Simulation summary

HfHgSe$_2$ in No. 166 was studied in r2SCAN+rVV10, where its volume per atom equals 26.8 Å3/atom. PbThF6 in P-6 was studied in r2SCAN+rVV10, where its volume per atom equals 16.5 Å3/atom. Within r2SCAN, Na2Cu2ZnSe3 in P63mc is found to have an enthalpy of formation of -0.75 eV/atom. AuLu$_3$O in No. 221 was studied in r2SCAN, where its compression modulus equals 111 GPa. Within HSE06, Sr2ScAsO6 in Fm-3m is found to have an enthalpy of formation of -2.72 eV/atom. NaVReO6 in F-43m was studied in PBE, where its crystal density equals 5.54 g/cm3, its decomposition energy (negative if stable) equals 104 meV per atom, its E$_{coh}$ equals 5.61 eV/atom and its D(E$_F$) equals 0.18 per eV per atom. Li3BiO4 in I4/mmm was studied in r2SCAN, where its net magnetic moment μ equals 0.00 Bohr magnetons per atom. CrRbI$_3$ in No. 2 was studied in r2SCAN+rVV10, where its volume per atom equals 40.0 Å3/atom. As measured, CrRbI3 (C2) has a volume of 37.65 Å³/atom (diffraction). LiDy₄CoO₈ in C2/m, monoclinic was studied in r2SCAN+U, where its crystal density equals 8.88 g/cm3. In$_9$Co$_2$Cs in No. 191 was studied in r2SCAN, where its net magnetic moment μ equals 0.00 Bohr magnetons per atom. Within r2SCAN, erbium trichloride in No. 63 is found to have a volume per atom of 24.4 Å3/atom. Within r2SCAN, CdNaCsO$_2$ in No. 12 is found to have a volume per atom of 19.5 Å3/atom.